Computed values

r²SCAN gives the (010) surface of HfZrSi2 (Pmc21) (5.2 Å film) (remark: doubtful: it includes the strain energy of another functional's geometry) a surface energy γ of 2.39 J/m².

GGA-PBE predicts that a (001)-oriented HfZr2N3 surface (Immm) (19.3 Å thick layer) has a theoretical band-gap energy of 0.00 eV.

GGA-PBE gives V_O[0] (4-fold site) in ordered Sn0.5Si0.5O2 (Cmmm) (24 atoms per supercell) a mean outward relaxation of the nearest neighbours around the defect of -0.222 angstrom and a displacement d_max of the most displaced host atom of 0.838 angstrom.

PET-OMat-S (machine-learned potential) gives V_N[0] (site 4 of 6) in ordered Ga0.5Al0.5N (P3m1) (48-atom simulation cell, with respect to the elemental phases) a defect formation energy of 2.74 eV.

SevenNet-0 (machine-learned potential) gives InAu3O2 (Pmma) a mean atomic volume of 18.1 A^3/atom.

PW91 gives a (110)-oriented ThSi2-type BaGe2 surface (10.0 Å thick layer) (remark: doubtful: it includes the strain energy of another functional's geometry) a surface energy γ of 0.48 J/m².

HSE06 predicts that a (11-20)-oriented ordered In0.5Al0.5P surface (P3m1) (6.0 Å thick layer) has a theoretical band-gap energy of 1.82 eV. Measurements on In0.5Al0.5P (alloy, F-43m) find a smallest direct gap of 2.61 eV (film, 6e+17 carriers per cm³, p-type cladding layer in laser structure, photoreflectance).

GGA-PBEsol gives FeCoPt2 (P4mm) a net magnetic moment μ of 1.27 μB per atom.

PBE+D3(BJ) predicts that a two-dimensional crystal of black As (2-layer stack) has a work function Φ of 4.14 eV. In the lab, As (R-3m) shows a work function of 3.75 eV (photoelectric).

GGA-PBEsol predicts that a (010)-oriented orthorhombic KCNS surface (13.1 Å thick layer) has a surface energy γ of 0.18 J/m².

GGA-PBEsol gives Si_As (next to 6 Zr) in ordered Zr0.5Ti0.5As (P-6m2) (substituted fraction x = 1/16) a mean density of states in a window of roughly ±0.4 eV centred on EF of 0.432 states/eV per atom.

GGA-PBEsol gives V_Ba[0] (site 1 of 3) in Ba3CdF8 (Pm) (24 atoms per supercell) a net spin magnetic moment per cell of 2 μ_B and a largest atomic spin magnetic moment of 0.397 μ_B.

GGA-PBE gives a sheet of Ta2MoO8 an average electron effective mass of 1.18 m0.

GGA-PBEsol predicts that the (100) surface of Ga4AlAs5 (Imm2) (6.0 Å film) has a nearest-neighbor distance averaged over all atoms of 2.455 angstrom, a distance between the top and bottom atomic planes of the slab of 4.513 angstrom and a smallest interatomic separation of 2.439 angstrom.

GGA-PBEsol gives a two-dimensional crystal of ordered Hf0.25Zr0.75SnSe4 a nearest-neighbor distance averaged over all atoms of 2.679 angstrom, a thickness d from the bottommost to the topmost atom of 3.196 angstrom, a unit-cell edge length a of 13.36 angstrom, a b of 14.84 angstrom, an average bond length from Hf to its 6 closest atoms of 2.665 angstrom and an average bond length from Zr to its 6 closest atoms of 2.688 angstrom.

PBE+D3(BJ) gives WReSe4 (P-1) a mean density of states in a window of roughly ±0.4 eV centred on EF of 0.307 states/eV per atom.

rigid-ion Morse (force field) gives ordered Ba0.5Sr0.25Ca0.25TiO3 (Imm2) (remark: doubtful) a G_VRH of 90.32 GPa, an isotropic Young's modulus in the Voigt–Reuss–Hill (VRH) scheme of 229.5 GPa, a highest phonon frequency at q = 0 for the cell used in the calculation of 831.5 1/cm, a Hill-averaged Poisson ratio of 0.271, a polycrystalline longitudinal elastic wave velocity vl of 7.352 km s⁻¹ and an aggregate shear-wave velocity VS of 4.124 km s⁻¹.

PET-MAD-S 1.6 (machine-learned potential) gives HfSiC2 (R3m) a heat of formation of -0.13 eV per atom.

HSE06@PBE predicts that the (001) surface of monoclinic GaAlO3 (C2/m) (5.6 Å film) has a theoretical direct gap Eg,dir of 3.911 eV. When GaAlO3 (alloy, R-3c) is measured, the band gap is 6.45 eV (film, XPS energy-loss onset).

r²SCAN predicts that Y_Sn[0] in AuCu3-type YSn3 (supercell size: 32 atoms, chemical potential limit: Y-rich) (remark: doubtful) has a defect formation energy of -1.47 eV.

GGA-PBE predicts that the (110) surface of TiHfCN (P4/mmm) (11.1 Å film) has a mean density of states in a window of roughly ±0.2 eV centred on EF of 0.249 states/eV per atom.

LDA predicts that ScYAlN3 (P3m1) has a unit-cell edge length a of 3.157 angstrom and a c of 7.651 angstrom.

GGA-PBE predicts that ordered Sr2Mg0.5Zn0.5B2O6 (C2/m) has a B0 of 95 GPa.

r²SCAN gives a (10-10)-oriented MoAl5 surface (P6322) (8.5 Å thick layer) a mean density of states in a window of roughly ±0.2 eV centred on EF of 0.496 states/eV per atom.

SCAN gives V_Mo[0] (site 3 of 5) in ordered W0.125Mo0.875N (Cm) (32 atoms per supercell) a mean density of states in a window of roughly ±0.4 eV centred on EF of 0.428 states/eV per atom.

PBE0@PBE predicts that a (010)-oriented ordered Ga0.75Al0.25As surface (Cm) (4.0 Å thick layer) has a conduction band minimum below the vacuum level of 3.11 eV.

BLYP predicts that the (100) surface of lautite (CuAsS) (Pnma) (16.9 Å film) has a conduction band minimum below the vacuum level of 3.96 eV.

MACE-MPA-0 (machine-learned potential) gives a (010)-oriented TaNbCN surface (Cm) (7.5 Å thick layer) a surface energy γ of 2.29 J/m².

GGA-PBEsol predicts that V_Si[0] (next to 3 Ge and 1 Sn) in SnGeSi (P3m1) (24 atoms per supercell) has a mean outward relaxation of the nearest neighbours around the defect of -0.347 angstrom and a displacement d_max of the most displaced host atom of 0.985 angstrom.

HSE06@PBE gives a neutral P-on-Sb antisite in GaAlPSb (Cm) (under -1.5% of biaxial strain in the (10-10) plane (on the ordered crystal's own axes), 36-atom cell) a theoretical largest gap near EF of 0.969 eV and a theoretical ε(lowest unoccupied) − ε(highest occupied) of 0.969 eV.

PET-OMAD-S+D3(BJ) (machine-learned potential) predicts that ordered SrCaSi0.5Ge0.5 (Pmn21) has a mean atomic volume of 27.8 A^3/atom.

PBE+D3(BJ) gives a two-dimensional crystal of BiSbSTe2 (R3m) (3-layer stack) (remark: doubtful: the gap is so narrow that the bands may be inverted) an average electron effective mass of 0.13 m0.